Computed values

PtCd15 (P-6m2); HSE06 hybrid DFT; mean atomic volume 20.9 Å3/atom
CdZn3GeO6 (R3m, No. 160); DFT (PBEsol); mean atomic volume 11.9 Å3/atom
MoNbV2C3 (R3m, No. 160); HSE06 hybrid DFT; mean atomic volume 10.6 Å3/atom
Ta7Co (Im-3m); MS-B86bl; mean atomic volume 16.8 Å3/atom
BaSb5O8 (P4/m, No. 83); r2SCAN meta-GGA; mean atomic volume 17.0 Å3/atom
Na6CdSn2 (C2/m, No. 12), (100) plane strained biaxially by -3%; AM05; mean atomic volume 27.8 Å3/atom
AuScO2 (R-3m); r2SCAN+D3(BJ); mean atomic volume 13.6 Å3/atom
C6H14N4O4S2 (P-1), at 2 GPa; r2SCAN+D3(BJ); mean atomic volume 8.8 Å3/atom [lab value: C6H14N4O4S2 (P-1) at ambient pressure: volume 10.37 Å³/atom (100 K, diffraction)]
Pb2RuTaO6 (P4/mmm), +1% biaxial strain in the (110) plane; DFT (PBEsol); mean atomic volume 12.9 Å3/atom
MnNi5 (P-62m, No. 189), (0001) plane strained biaxially by -1.5%; r2SCAN meta-GGA (remark: doubtful); mean atomic volume 10.8 Å3/atom
CuCd2GaTe4 (I-42m, No. 121); HSE03; mean atomic volume 31.5 Å3/atom
Nb2Os3Sn2 (R3m, No. 160), ε_[0001] = -2%, uniaxial; PET-OMat-S+D3(BJ) (machine-learned potential); mean atomic volume 17.6 Å3/atom
La4GeAsSe2 (Imma), Imma order with 46% unlike pairs; r2SCAN meta-GGA; mean atomic volume 29.6 Å3/atom
CaFeSb2 (P4/nmm, No. 129); MS-B86bl; mean atomic volume 24.5 Å3/atom
Lu2SSe2 (Immm, No. 71), ε_[001] = +2%, uniaxial; DFT (PBEsol); mean atomic volume 25.4 Å3/atom
Ag3Cu2F7 (I4/mmm, No. 139), under an applied pressure of 16 GPa; DFT (PBEsol); mean atomic volume 11.2 Å3/atom
NaLiBa2Nb4O12 (I4/mmm, No. 139), under an applied pressure of 9 GPa; DFT (PBEsol); mean atomic volume 12.2 Å3/atom
Mg2InSbO6 (R3), +2% uniaxial strain along [0001]; PET-OMAD-S (machine-learned potential); mean atomic volume 11.4 Å3/atom
V5S8 (C2/m, No. 12), (100) plane strained biaxially by +0.5%; r2SCAN meta-GGA; mean atomic volume 17.6 Å3/atom
Sr2MnReO6 (Fm-3m); PET-OMat-S (machine-learned potential); mean atomic volume 13.3 Å3/atom
Ti2GaC (R3m, No. 160), ε_[1-100] = +2%, uniaxial; DFT (PBEsol); mean atomic volume 13.5 Å3/atom
Ba3Cu (Cmmm, No. 65); DFT (PBEsol); mean atomic volume 48.7 Å3/atom
2Ha-TaSe2, ε_[1-100] = +1.2%, uniaxial; HSE06+D3(BJ); mean atomic volume 20.8 Å3/atom [lab value: unstrained TaSe2 (P63/mmc): volume 21.58 Å³/atom (diffraction)]
HfZrRh4 (F-43m, No. 216); SevenNet-l3i5 (machine-learned potential); mean atomic volume 16.7 Å3/atom
MgTi4Ag2Zn (R-3m, No. 166); r2SCAN meta-GGA; mean atomic volume 17.3 Å3/atom
Sr3Ta2HfO9 (P-3m1); MACE-MPA-0 (machine-learned potential); mean atomic volume 13.6 Å3/atom
CaO (P6_3/mmc, No. 194); MS0; mean atomic volume 14.1 Å3/atom [lab value: CaO (Fm-3m): volume 13.91 Å³/atom (diffraction)]
face-centered cubic W; DFT (PBEsol); mean atomic volume 16.0 Å3/atom [lab value: W (Im-3m): volume 15.85 Å³/atom (diffraction)]
bcc Ta, (111) plane strained biaxially by +0.5%; PET-MAD-S 1.6 (machine-learned potential); mean atomic volume 18.2 Å3/atom [lab value: unstrained Ta (Im-3m): volume 18.01 Å³/atom (diffraction)]
HfPdCo (I4mm, No. 107); BEEF-vdW; mean atomic volume 16.0 Å3/atom
FePd3Cu (Cmcm, No. 63); HSE06 hybrid DFT; mean atomic volume 14.0 Å3/atom
SrMgO4 (C2, No. 5), (100) plane strained biaxially by +0.5%; MACE-MPA-0 (machine-learned potential); mean atomic volume 12.8 Å3/atom